Calculated properties

We ran vdW-DF3-opt1 on wurtzite boron phosphide (P6₃mc) and found that its cell volume per atom is 11.6 A^3/atom. Experiment gives BP (F-43m) a volume of 11.68 Å³/atom (diffraction).
We ran PBEsol on F₂Mg₂Te (I4/mmm) and found that its electronic DOS in a window of about ±0.2 eV centered on the Fermi energy is 0.123 states/eV per atom, its GH is 30.60 GPa, its VRH Young's modulus is 80.77 GPa, its stiffness matrix element C11 is 129.7 GPa, its stiffness matrix element C12 is 66.65 GPa and its stiffness matrix element C13 is 37.39 GPa.
When Br₂CdGeO₂Sn (Cm) is calculated with HLE17, the hole effective mass mh* harmonically averaged over directions is 1.726 mₑ.
We ran PET-OMat-S (machine-learned potential) on Ru2Pt3 (R-3m) (+2.4% biaxial strain in the (0001) plane) and found that its cell volume per atom is 15.3 A^3/atom.
We ran r2SCAN on AgAsO₄Sr (Cmcm) and found that its crystal density is 5.222 g/cm^3, its mean nearest-neighbour distance is 1.893 angstrom, its lattice parameter a is 6.100 angstrom, its unit cell dimension b is 9.676 angstrom, its unit-cell parameter c is 7.206 angstrom and its average Sr-site bond length (6 nearest neighbors) is 2.493 angstrom.
We ran r2SCAN on CaPb4Se2S3 (C2/m) and found that its mean clamped-ion dielectric constant is 11.72 and its mean long-wavelength refractive index is 3.424.
We ran GW (G0W0@HSE06) on HfO₆SiSn₂ (R3) ((0001) plane strained biaxially by -3%) and found that its computed band gap Eg is 3.32 eV.
We ran r2SCAN-L on Mg₂Sn₂Sr (I4/mmm) (uniaxial strain ε = +1.2% along [110]) and found that its electronic DOS in a window of about ±0.2 eV centered on the Fermi energy is 0.301 states/eV per atom, its strain energy per atom is 0.636 meV atom⁻¹ and its uniaxial tensile stress (negative in compression) is 0.524 GPa.
When LiAg2NbSe2S2 (P2) is calculated with r2SCAN (remark: doubtful), the average electron effective mass is 1.23 mₑ.
We ran r2SCAN+D3(BJ) on boron sulfide (B₂S₃) (Cmc2₁) (uniaxial strain ε = +1% along [100]) (remark: without LO-TO splitting) and found that its top zone-centre optical mode is 720 1/cm.
When BrPTe (P3m1) is calculated with r2SCAN+D4, the cell volume per atom is 26.8 A^3/atom.
We ran PBEsol on BrCl₃KNa₂Tl (Pm) and found that its computed band gap Eg is 3.46 eV.